We ran GGA-PBE on face-centered cubic Ir and found that its unit-cell parameter a is 3.873 Å, its density is 21.97 g/cm^3, its average nearest-neighbor distance is 2.739 Å, its d_min(Ir–first shell) is 2.739 Å and its maximum distance from Ir to its first-shell neighbors is 2.739 Å. In the lab, Ir (Fm-3m) shows a = 3.84 Å (fcc, 298 K) and a density of 22.5 g/cm³ (fcc, 293 K).

When ordered Co2Hf0.5Zr0.5Si2 (C2/m, monoclinic) is calculated with GGA-PBEsol, the unit-cell parameter a is 10.24 Å, the lattice constant b is 3.696 Å, the cell parameter along the c axis is 7.393 Å, the density is 7.858 g/cm^3, the average nearest-neighbor distance is 2.342 Å and the conventional unit-cell parameter β is 111.2 deg.

When ordered Sn0.25Ge0.75Te (C2/m, monoclinic) ([001] axis strained uniaxially by +1.6%) is calculated with GGA-PBEsol, the unit-cell parameter a is 14.00 Å, the lattice constant b is 4.210 Å, the cell parameter along the c axis is 7.468 Å, the density is 6.509 g/cm^3, the average nearest-neighbor distance is 2.952 Å and the d_min(Ge–first shell) is 2.924 Å.

We ran PBE+D3(BJ) on MgSnO2 (P4mm) and found that its unit-cell parameter a is 3.865 Å, its cell parameter along the c axis is 4.577 Å, its density is 4.251 g/cm^3, its average nearest-neighbor distance is 2.055 Å, its d_min(O–first shell) is 2.001 Å and its maximum distance from O to its first-shell neighbors is 2.220 Å.

When Al3Cu2Ir (Cmmm, orthorhombic) (+2.4% (001) biaxial strain) is calculated with r²SCAN, the unit-cell parameter a is 4.300 Å, the lattice constant b is 12.86 Å, the cell parameter along the c axis is 2.903 Å, the density is 8.284 g/cm^3, the average nearest-neighbor distance is 2.576 Å and the d_min(Al–first shell) is 2.569 Å.

When MoTi3N2 (Imm2, orthorhombic) (-1% (100) biaxial strain) is calculated with r²SCAN, the unit-cell parameter a is 4.211 Å, the lattice constant b is 4.134 Å, the cell parameter along the c axis is 8.510 Å, the density is 5.998 g/cm^3, the average nearest-neighbor distance is 2.021 Å and the d_min(Ti–first shell) is 1.977 Å.

We ran GGA-PBEsol on SnInAg2 (P4/mmm, tetragonal) and found that its unit-cell parameter a is 4.375 Å, its cell parameter along the c axis is 4.235 Å, its density is 9.202 g/cm^3 and its average nearest-neighbor distance is 3.045 Å.

When InTi2CN2 (Cm, monoclinic) is calculated with GGA-PBE, the unit-cell parameter a is 13.79 Å, the lattice constant b is 3.128 Å, the cell parameter along the c axis is 6.347 Å, the density is 6.254 g/cm^3, the average nearest-neighbor distance is 2.134 Å and the conventional unit-cell parameter β is 103.5 deg.

When Co6WTa (P-6m2, hexagonal) (-1.2% (11-20) biaxial strain) is calculated with GGA-PBEsol, the unit-cell parameter a is 5.032 Å, the cell parameter along the c axis is 4.016 Å, the density is 13.40 g/cm^3, the average nearest-neighbor distance is 2.437 Å, the d_min(Ta–first shell) is 2.514 Å and the maximum distance from Ta to its first-shell neighbors is 2.558 Å.

When PdSr2O3 (Immm, orthorhombic) ([001] axis strained uniaxially by +2%) is calculated with r²SCAN, the unit-cell parameter a is 3.518 Å, the lattice constant b is 3.993 Å, the cell parameter along the c axis is 13.08 Å, the density is 5.957 g/cm^3, the average nearest-neighbor distance is 2.206 Å and the d_min(O–first shell) is 1.997 Å. Experimentally, PdSr2O3 (Immm) has a = 3.539, b = 3.985, c = 12.847 Å (diffraction, on the paper's own axes). Experimentally, unstrained PdSr2O3 (Immm) has a density of 6.06 g/cm³ (X-ray density, X-ray powder diffraction).

When 6H-SiC (P63mc, hexagonal) is calculated with GGA-PBE, the unit-cell parameter a is 3.100 Å, the cell parameter along the c axis is 15.21 Å, the density is 3.156 g/cm^3, the average nearest-neighbor distance is 1.898 Å, the d_min(C–first shell) is 1.897 Å and the maximum distance from C to its first-shell neighbors is 1.907 Å. In experiments on it, a = 3.08, c = 15.1 Å (α, 298 K) and the density is 3.2 g/cm³ (α (6H)).

We ran PBE+D3(BJ) on AlBNP (P-6m2, hexagonal) and found that its unit-cell parameter a is 3.159 Å, its cell parameter along the c axis is 6.924 Å, its density is 2.297 g/cm^3, its average nearest-neighbor distance is 1.824 Å, its d_min(Al–first shell) is 1.824 Å and its maximum distance from Al to its first-shell neighbors is 1.824 Å.

We ran r2SCAN+D3(BJ) on ordered WS0.5Se0.5Te (P3m1, trigonal) (-1.5% (0001) biaxial strain) and found that its unit-cell parameter a is 3.328 Å, its cell parameter along the c axis is 13.55 Å, its density is 9.378 g/cm^3, its average nearest-neighbor distance is 2.552 Å, its d_min(Te–first shell) is 2.698 Å and its maximum distance from Te to its first-shell neighbors is 2.705 Å.

When PtTiSe2Te2 (P-3m1, trigonal) is calculated with rev-vdW-DF2, the unit-cell parameter a is 3.823 Å, the cell parameter along the c axis is 11.37 Å, the density is 7.570 g/cm^3, the average nearest-neighbor distance is 2.650 Å, the d_min(Te–first shell) is 2.670 Å and the maximum distance from Te to its first-shell neighbors is 2.670 Å.

When Co3Rh3W2 (Amm2, orthorhombic) is calculated with GGA-PBEsol, the unit-cell parameter a is 4.210 Å, the lattice constant b is 5.294 Å, the cell parameter along the c axis is 9.086 Å, the density is 13.99 g/cm^3, the average nearest-neighbor distance is 2.553 Å and the d_min(Co–first shell) is 2.523 Å.

When ordered Sn0.5Ge0.5Se0.25S0.5Te0.25 (Pm, monoclinic) ([001] axis strained uniaxially by -0.8%) is calculated with rev-vdW-DF2, the unit-cell parameter a is 4.670 Å, the lattice constant b is 3.990 Å, the cell parameter along the c axis is 11.07 Å, the density is 5.260 g/cm^3, the average nearest-neighbor distance is 2.592 Å and the d_min(Te–first shell) is 2.895 Å.